* CuAu-ordered GaAlN$_{2}$, external pressure of 12 GPa: LDA cell volume per atom 10.1 Å^3/atom
* intermetallic YNi$_{4}$In (No. 216): HSE12 cell volume per atom 14.2 Å^3/atom
* pyrite-type ZnO$_{2}$: PET-MAD-S 1.6 (machine-learned potential) cell volume per atom 9.7 Å^3/atom
* Rb$_{2}$PdAsP (No. 11), under biaxial strain of +2.4% in the (001) plane: r²SCAN cell volume per atom 30.5 Å^3/atom
* MoCdInF$_{6}$ (molybdenum cadmium indium fluoride) (No. 149): PET-OMat-S (machine-learned potential) cell volume per atom 19.2 Å^3/atom
* LaCuO3 (R-3c), +2.4% uniaxial strain along [11-20]: GGA-PBEsol cell volume per atom 11.3 Å^3/atom; vs experimental value: unstrained LaCuO3 (R-3c): volume = 11.54 Å³/atom (diffraction)
* L12 HfIr$_{3}$: SCAN cell volume per atom 14.7 Å^3/atom; vs experimental value: volume = 15.13 Å³/atom (diffraction)
* Fe$_{9}$Ge (iron germanide) (No. 12), external pressure of 10 GPa: r²SCAN cell volume per atom 11.2 Å^3/atom
* SnTiGe₂Te₂ (P4mm, No. 99), -1.2% [001] uniaxial strain: rev-vdW-DF2 cell volume per atom 22.7 Å^3/atom
* 3R-NbS2 (R3m), +0.5% biaxial strain in the (0001) plane: rVV10 cell volume per atom 20.2 Å^3/atom
* Li$_{2}$SrSe$_{2}$ (lithium strontium selenide) (No. 164): r²SCAN cell volume per atom 23.2 Å^3/atom
* delta-Al3Ni2 (P-3m1): vdW-DF2 cell volume per atom 14.8 Å^3/atom
* CsGaS$_{2}$ (cesium gallium sulfide) (No. 5): PET-OMAD-S (machine-learned potential) cell volume per atom 33.6 Å^3/atom; vs experimental value: CsGaS2 (C2/c): volume = 30.83 Å³/atom (diffraction)
* TeSe$_{2}$ (No. 12), under biaxial strain of -3% in the (100) plane: LDA cell volume per atom 30.0 Å^3/atom
* ZrTiSe$_{4}$ (zirconium titanium selenide) (No. 10): HSE06+D3(BJ) cell volume per atom 22.0 Å^3/atom; vs experimental value: volume = 23.13 Å³/atom (diffraction)
* Ti$_{3}$Sn$_{2}$S$_{5}$Se$_{5}$ (No. 156): r²SCAN+rVV10 cell volume per atom 22.4 Å^3/atom